Simulation summary

## tetrataenite (FeNi)
DFT-LDA results
density of states N(E) averaged over approximately EF ± 0.4 eV: 0.757 states/eV per atom
degree of spin polarisation around EF: -51.52 %
largest local magnetic moment (spin contribution): 2.761 μ_B
lab value: FeNi (alloy, Fm-3m): ordered moment 2.6 μB (for Fe, neutron diffuse scattering)

## Ta3Hf5Si8 (Pmm2)
GGA-PBE results
density of states N(E) averaged over approximately EF ± 0.4 eV: 0.493 states/eV per atom

## Hf1 N3 Ti1 Zr1 (P3m1, trigonal)
GGA-PBEsol results
density of states N(E) averaged over approximately EF ± 0.4 eV: 0.343 states/eV per atom

## Cu2 Hf1 P2 (P-3m1, trigonal)
SCAN results
density of states N(E) averaged over approximately EF ± 0.4 eV: 0.127 states/eV per atom

## Ir1 Ni5 Pt2 Si8 (Pm, monoclinic)
GGA-PBEsol results
density of states N(E) averaged over approximately EF ± 0.4 eV: 0.262 states/eV per atom

## In2NP (R3m), neutral In vacancy (next to 1 N), 28-atom cell
GGA-PBEsol results
density of states N(E) averaged over approximately EF ± 0.4 eV: 0.136 states/eV per atom

## Fe1 Pd1 (R-3m, rhombohedral)
GGA-PBE results
density of states N(E) averaged over approximately EF ± 0.4 eV: 0.974 states/eV per atom
degree of spin polarisation around EF: -65.06 %
largest local magnetic moment (spin contribution): 2.911 μ_B
lab value: Fe1 Pd1 (CuAuI type, P4/mmm): ordered moment 2.85 μB (for Fe)

## C1 N2 Ti3 (C2/m, monoclinic)
vdW-DF-C09 results
density of states N(E) averaged over approximately EF ± 0.4 eV: 0.338 states/eV per atom

## Nb2 W1 (P-3m1, trigonal), substitutional vanadium impurity at the tungsten site, +1% biaxial strain in the (0001) plane (cubic {111}), 1 in 9 substituted
r²SCAN+rVV10 results
density of states N(E) averaged over approximately EF ± 0.4 eV: 0.913 states/eV per atom

## LiIrAl2 (Fm-3m), neutral Ir vacancy, 32-atom cell
rSCAN results
density of states N(E) averaged over approximately EF ± 0.4 eV: 0.334 states/eV per atom

## Ba2 O6 Sb1 V1 (Pm, monoclinic)
GGA-PBE results
density of states N(E) averaged over approximately EF ± 0.4 eV: 0.151 states/eV per atom
degree of spin polarisation around EF: 63.11 %
largest local magnetic moment (spin contribution): 0.605 μ_B

## TiHf2C2N (I4mm)
GGA-PBEsol results
density of states N(E) averaged over approximately EF ± 0.4 eV: 0.238 states/eV per atom

## ordered W0.75Mo0.25Si2 (Cmmm, orthorhombic)
PW91 results
density of states N(E) averaged over approximately EF ± 0.4 eV: 0.134 states/eV per atom

## Mo1 Se4 Zr1 (P-6m2, hexagonal)
rVV10 results
remark: doubtful
density of states N(E) averaged over approximately EF ± 0.4 eV: 0.264 states/eV per atom

## MnP-type CrP
GGA-PBEsol results
density of states N(E) averaged over approximately EF ± 0.4 eV: 0.862 states/eV per atom

## C1 N1 Nb1 Ti1 (I-4m2, tetragonal)
DFT-LDA results
density of states N(E) averaged over approximately EF ± 0.4 eV: 0.349 states/eV per atom

## Ag3 Ga2 Li3 (P-6m2, hexagonal), neutral gallium-site vacancy (site 1 of 2), supercell of 24 atoms
optB86b-vdW results
density of states N(E) averaged over approximately EF ± 0.4 eV: 0.330 states/eV per atom

## C1 Ge1 Si2 (Pmc2_1, orthorhombic)
GFN1-xTB (tight binding) results
density of states N(E) averaged over approximately EF ± 0.4 eV: 0.034 states/eV per atom

## A15 Mo3Ga, substitutional zinc impurity at the gallium site, 1 out of 8
GGA-PBE results
density of states N(E) averaged over approximately EF ± 0.4 eV: 0.435 states/eV per atom

## O4 Pt1 Ru1 (Cmmm, orthorhombic), substitutional chlorine impurity at the oxygen site (next to 1 Pt and 2 Ru), 1 out of 16
GGA-PBE results
density of states N(E) averaged over approximately EF ± 0.4 eV: 0.566 states/eV per atom

## Co3 Ge2 Si1 Ti3 (P3, trigonal), neutral cobalt-on-germanium antisite defect (next to 3 Co and 6 Ti), supercell of 27 atoms
r²SCAN+rVV10 results
remark: doubtful: the average over energy may be far from the value at the Fermi level itself, and can even change the other way
density of states N(E) averaged over approximately EF ± 0.4 eV: 0.710 states/eV per atom

## dhcp Al (P63/mmc), neutral Al interstitial, 48-atom cell
DFT-LDA results
remark: doubtful
density of states N(E) averaged over approximately EF ± 0.4 eV: 0.438 states/eV per atom

## ordered LiAg2Sn0.5Ge0.5 (R-3m, rhombohedral)
GGA-PBE results
density of states N(E) averaged over approximately EF ± 0.4 eV: 0.249 states/eV per atom

## Hf1 Se4 Ta1 (P-3m1, trigonal), substitutional sulfur impurity at the selenium site (next to 3 Hf), 1 out of 16
optB88-vdW results
density of states N(E) averaged over approximately EF ± 0.4 eV: 0.348 states/eV per atom

## As2 Sr1 Zr1 (R-3m, rhombohedral), neutral strontium-site vacancy, supercell of 28 atoms
GGA-PBEsol results
density of states N(E) averaged over approximately EF ± 0.4 eV: 0.287 states/eV per atom

## Cu7 Pd1 (Pmmm, orthorhombic), neutral copper-on-palladium antisite defect, supercell of 32 atoms
DFT-LDA results
density of states N(E) averaged over approximately EF ± 0.4 eV: 0.290 states/eV per atom

## Se1 Te1 Zr1 (P3m1, trigonal), neutral tellurium-site vacancy, supercell of 27 atoms
revTPSS results
density of states N(E) averaged over approximately EF ± 0.4 eV: 0.367 states/eV per atom

## Ge1 Ir1 Pd1 (P4/nmm, tetragonal)
r2SCAN meta-GGA results
remark: doubtful: the average over energy may be far from the value at the Fermi level itself, and can even change the other way
density of states N(E) averaged over approximately EF ± 0.4 eV: 0.642 states/eV per atom

## Mo2 Ta1 W1 (Cmm2, orthorhombic), substitutional titanium impurity at the tantalum site, dopant: Ti, 25%
GGA-PBE results
density of states N(E) averaged over approximately EF ± 0.4 eV: 0.592 states/eV per atom

## Sn2Si6C7Ge (P3m1), P substituting for C (site 5 of 7), 14.3% P
GGA-PBE results
remark: doubtful
density of states N(E) averaged over approximately EF ± 0.4 eV: 0.199 states/eV per atom

## Ba2 Cu1 Hg1 S4 (P4/mmm, tetragonal), substitutional gallium impurity at the mercury site, 1 out of 4
PBE+D3(BJ) results
density of states N(E) averaged over approximately EF ± 0.4 eV: 0.103 states/eV per atom

## face-centered cubic Pt, substitutional gold, 1 out of 27
WC results
remark: doubtful
density of states N(E) averaged over approximately EF ± 0.4 eV: 1.456 states/eV per atom